{"formula": "TlLa3O5", "sg": "R-3m", "xc": "r²SCAN", "volume [Å³/atom]": 18.0}
{"formula": "BiCdO2Br", "sg": "P4mm", "xc": "r2SCAN+rVV10", "volume [Å³/atom]": 21.1}
{"formula": "TeF6", "sg": "R-3", "xc": "r2SCAN+rVV10", "volume [Å³/atom]": 13.7}
{"formula": "Sr4AcAsSe4", "sg": "I4/m", "xc": "r2SCAN+rVV10", "volume [Å³/atom]": 31.1}
{"formula": "Cu8HfTa7O24", "sg": "P2", "xc": "r²SCAN", "volume [Å³/atom]": 13.8}
{"formula": "YNbMoAl4", "sg": "I-4m2", "xc": "r²SCAN", "volume [Å³/atom]": 17.8}
{"formula": "IrPd12Pt3Sb16", "sg": "P-3m1", "xc": "r²SCAN", "volume [Å³/atom]": 20.6}
{"formula": "Li2MgSiTe4", "sg": "I-42m", "xc": "r2SCAN+rVV10", "volume [Å³/atom]": 29.8}
{"formula": "MgZnSi2As4", "sg": "I-4", "xc": "r2SCAN+rVV10", "volume [Å³/atom]": 22.2}
{"formula": "Mo5SiB2 T2 phase", "xc": "r²SCAN", "volume [Å³/atom]": 12.6, "experimental value": "volume 12.47 Å³/atom (diffraction)"}
{"formula": "LiMg5Nb5O17(SO4)", "sg": "Cc", "xc": "r2SCANh", "volume [Å³/atom]": 13.1}
{"formula": "Zr2CuN", "sg": "P6_3/mmc", "xc": "r²SCAN", "volume [Å³/atom]": 15.5}
{"formula": "Y2Cu2O5", "sg": "Pna2_1", "xc": "HSE06", "volume [Å³/atom]": 13.1, "experimental value": "volume 13.07 Å³/atom (diffraction)"}
{"formula": "YGeAsTe", "sg": "R3m", "xc": "r2SCAN+D4", "volume [Å³/atom]": 26.6}
{"formula": "PbAl2O4", "sg": "Ama2", "xc": "r²SCAN", "volume [Å³/atom]": 14.1, "experimental value": "volume 14.14 Å³/atom (diffraction)"}
{"formula": "Sc2Te3", "sg": "C2/c", "xc": "r²SCAN", "volume [Å³/atom]": 30.3, "experimental value": "Sc2Te3 (Fddd): volume 29.41 Å³/atom (298 K, diffraction)"}